{"compound": "Ga2TiMg", "space_group": "P4/mmm", "method": "WC", "N(E) within ~0.2 eV of EF [states/eV per atom]": 0.377, "⟨vF⟩ [10⁵ m/s]": 5.323, "shear modulus (VRH average) [GPa]": 65.80, "VRH-averaged elastic modulus E [GPa]": 159.2, "C11 [GPa]": 169.8, "C12 [GPa]": 34.34}
{"compound": "SbBr3", "space_group": "P-31m", "method": "HSEsol", "theoretical electronic band gap [eV]": 2.69}
{"compound": "In4SeS2", "space_group": "R-3m", "method": "optB86b-vdW", "remark": "doubtful", "N(E) within ~0.2 eV of EF [states/eV per atom]": 0.389}
{"compound": "HfN", "space_group": "P-62m", "method": "r2SCAN", "volume per atom [A^3/atom]": 12.6, "measured": "HfN (Fm-3m): volume 11.53 Å³/atom (diffraction)"}
{"compound": "CuLaSTe", "space_group": "R-3m", "method": "PET-OMat-S (machine-learned potential)", "volume per atom [A^3/atom]": 26.0, "measured": "CuLaSTe (P21/c): volume 23.46 Å³/atom (153 K, diffraction)"}
{"compound": "WCoAs2", "space_group": "P6_3/mmc", "method": "r2SCAN", "B0 [GPa]": 193}
{"compound": "ZrSe3", "space_group": "P21/m", "system": "+1.5% shear strain between [010] and [100]", "method": "HSE06+D3", "mean NN distance [Å]": 2.529, "minimum first-shell distance around Zr [Å]": 2.723, "longest Zr–neighbour distance in the first coordination sphere [Å]": 2.870}
{"compound": "Sr4AuHg3", "space_group": "Pmm2", "method": "SevenNet-0 (machine-learned potential)", "volume per atom [A^3/atom]": 33.7}
{"compound": "SnNb2Ti", "space_group": "P4_2/mmc", "method": "LDA", "remark": "doubtful: it includes the strain energy of another functional's geometry", "formation energy from the elements [eV per atom]": -0.22}
{"compound": "Al6Cu5", "space_group": "Immm", "method": "r2SCAN+rVV10", "formation energy from the elements [eV per atom]": -0.18}
{"compound": "Al3CoTi4", "space_group": "Cm", "system": "-1% (001) biaxial strain", "method": "PET-OMat-S (machine-learned potential)", "volume per atom [A^3/atom]": 15.4}
{"compound": "Ti2ZrHfSe8", "system": "2D form, uniaxial strain of +0.5% in the sheet plane, transverse to the shortest primitive vector", "method": "GW (G₀W₀@r2SCAN)", "theoretical electronic band gap [eV]": 1.01}